First-principles data

cubic ScOF in F-43m | OFR2 | cell volume per atom: 11 Å3/atom; vs measured: ScOF (P21/c): volume 11.46 Å³/atom (diffraction)
orthorhombic Sc2Se2Te in Immm, at 2 GPa | r2SCAN meta-GGA | maximum distance from Sc to its first-shell neighbors: 2.878 angstrom | dilatation ΔV/V: -4.102 %
cinnabar (HgS), -0.75% uniaxial strain along [0001] | PET-OMAD-S+D3(BJ) (machine-learned potential) | cell volume per atom: 21 Å3/atom; vs measured: unstrained HgS (P3221): volume 23.55 Å³/atom (diffraction)
LiCa2AsO in P4/mmm | r2SCAN meta-GGA | volumetric mass density: 3.299 g/cc | mean NN distance: 2.375 angstrom | unit-cell parameter a: 4.683 angstrom | lattice parameter c: 4.085 angstrom | average of the 12 shortest interatomic distances from the As site: 3.175 angstrom